Computed values

L12 Fe3Pt in Pm-3m
functional: LDA (VWN)
density of electronic states g(E) within roughly 0.2 eV on either side of the Fermi level: 1.391 states/eV per atom
spin polarisation near the Fermi level: -10.22 %
largest on-site spin moment: 2.394 μB
measured: ordered moment = 2.7 μB (for Fe)

MoReS4 in Pm, sheet, 1 layer
functional: PBE+SOC
density of electronic states g(E) within roughly 0.2 eV on either side of the Fermi level: 0.500 states/eV per atom

ScCu in #63
functional: PBEsol
density of electronic states g(E) within roughly 0.2 eV on either side of the Fermi level: 0.830 states/eV per atom

WP$_{2}$ in #36, (0 1 0) facet, d$_{slab}$ = 16.7 Å
functional: revPBE
density of electronic states g(E) within roughly 0.2 eV on either side of the Fermi level: 0.302 states/eV per atom

NiAl2 in Immm, (001) surface, 4.0 Å film
functional: r2SCAN
density of electronic states g(E) within roughly 0.2 eV on either side of the Fermi level: 0.703 states/eV per atom

WZrC$_{2}$ in #187, (11$\bar{2}$0) facet, d$_{slab}$ = 9.1 Å
functional: PBEsol
density of electronic states g(E) within roughly 0.2 eV on either side of the Fermi level: 0.616 states/eV per atom

In$_{2}$RuLi in #225, (1 1 0) facet, d$_{slab}$ = 6.8 Å
functional: r2SCAN
density of electronic states g(E) within roughly 0.2 eV on either side of the Fermi level: 0.532 states/eV per atom

CoRhFe$_{2}$ in #123, (1 1 0) facet, d$_{slab}$ = 6.1 Å
functional: PBEsol
density of electronic states g(E) within roughly 0.2 eV on either side of the Fermi level: 0.736 states/eV per atom
spin polarisation near the Fermi level: -51.90 %
largest on-site spin moment: 2.993 μB